First-principles data

With MACE-MPA-0 (machine-learned potential), we obtain for Cd2 Mg1 O6 Zn3(10-10) (P31m, #157) (10.2 Å film) an E_surf of 0.7 J/m2.
As measured, bulk TeO2 (alpha-TeO2 (paratellurite), P41212) has a smallest direct gap of 3.79 eV (powder, diffuse reflectance spectroscopy). With HSE06@PBE, we obtain for alpha-tellurium dioxide(001) (9.3 Å film) a calculated Eg^dir of 4.036 eV.
With DFT-LDA, we obtain for the neutral Nb_W defect in ordered Ta0.5Nb0.5W (P2/m, #10) (32-atom cell, from the pure elements) (remark: doubtful: it includes the strain energy of another functional's geometry) an E_form of 0.1 eV.
With PET-OMat-S (machine-learned potential), we obtain for Pt1 Se6 Sn2 (R-3, #148) (remark: doubtful: it includes the strain energy of another functional's geometry) a formation energy from the elements of -0.4 eV/atom.
Calculations on a sheet of alpha-TiCl3 (R-3) (3 layers) with DFT-LDA yield a DOS within ~0.2 eV of EF of 0.688 states/eV per atom, a degree of spin polarisation around EF of 96.27 % and a max. atomic spin moment ms of 0.841 Bohr magnetons.
In experiments on Co2FeSi (Fm-3m), the ordered moment is 2.6 μB (L2_1 full Heusler, for Fe, 300 K, XMCD at L2). With r2SCAN+rVV10, we obtain for Co2FeSi (Fm-3m) a max. atomic spin moment ms of 3.055 Bohr magnetons.
With DFT (PBEsol), we obtain for the neutral V_Hf defect in ordered Hf0.5Zr0.5O2 (I41/a, #88) (24-atom cell, from the pure elements) an E_form of 17.1 eV.
Calculations on Cu substituting for Hg (site 2 of 2) in Hg3ZnTe4 (P-4m2) (16.7% Cu) with DFT (PBE) yield a calculated energy gap between occupied and unoccupied states of 0.000 eV.
Calculations on Mo2SSe3 (P2/m) with DFT-LDA (remark: doubtful: it includes the strain energy of another functional's geometry) yield a formation energy from the elements of -0.8 eV/atom.
Calculations on the neutral V_Se defect in ordered PbS0.5Se0.5 (R-3m, #166) (28-atom cell, from the pure elements) with PET-OMAD-S (machine-learned potential) yield an E_form of 2.2 eV.
With r2SCAN meta-GGA, we obtain for CsCl-type LuAu(110) (10.0 Å film) a DOS within ~0.2 eV of EF of 0.687 states/eV per atom.
Calculations on a free-standing 2D crystal of Nb1 Se1 Te1 (P-3m1, #164) (3 layers) with rev-vdW-DF2 (remark: doubtful) yield a vacuum work function of 5.5 eV.
With DFT (PBE), we obtain for cobalt(II) selenide (P-3m1, #164) a DOS within ~0.4 eV of EF of 0.911 states/eV per atom.
With MACE-MPA-0 (machine-learned potential), we obtain for Ba1 Ca1 O6 Pb1 W1 (I-4, #82) a cell volume per atom of 15 Å³ per atom.
Calculations on InGa2As3 (Cm) with DFT (PBEsol) yield a K0 of 61 GPa.
With DFT (PBEsol), we obtain for a (001) thin film of Ca1 H4 Rb2 (about 15 Å thick, with Br for the outermost H) a VBM depth below vacuum of 5.8 eV.
Calculations on L10 NiFe(101) (10.1 Å film) with EAM (force field) yield an E_surf of 1.8 J/m2.
Calculations on the N_C defect in diniobium carbide (P-3m1, #164) (25% N) with DFT (PBEsol) yield a length of lattice vector a of 3.109 Å, a lattice constant c of 4.911 Å, an avg. dopant–NN distance (6 neighbors) of 2.170 Å and a change in average atomic volume of -0.653 %.
Calculations on Fe1 In1 O3 (P63/mmc, #194) with RPBE yield a DOS within ~0.4 eV of EF of 0.322 states/eV per atom, a degree of spin polarisation around EF of 8.76 % and a max. atomic spin moment ms of 3.932 Bohr magnetons.
Calculations on NbSiC2 (P3m1) with DFT (PBEsol) yield a DOS within ~0.4 eV of EF of 0.367 states/eV per atom.
With MACE-MPA-0 (machine-learned potential), we obtain for TiSiC2 (P63mc) (remark: without LO-TO splitting) a highest-frequency Γ mode without LO–TO splitting of 625 cm-1.
Calculations on Co1 Ni1 Pt2(110) (Pmmm, #47) (8.6 Å film) with DFT (PBE) yield a DOS within ~0.2 eV of EF of 1.203 states/eV per atom, a degree of spin polarisation around EF of -57.12 % and a max. atomic spin moment ms of 1.961 Bohr magnetons.
Calculations on the neutral V_Ga defect (site 3 of 4) in ordered GaAs0.75Sb0.25 (R3m, #160) (32-atom cell, from the pure elements) with DFT (PBE) yield an E_form of 2.6 eV.
With DFT (PBEsol), we obtain for the (11-20) surface of NbMoN2 (P-6m2) (7.3 Å film) a mean distance to the closest neighbouring atom of 2.078 Å, an extent of the slab's atomic coordinates along the surface normal of 5.837 Å and a minimum nearest-neighbour distance of 2.016 Å.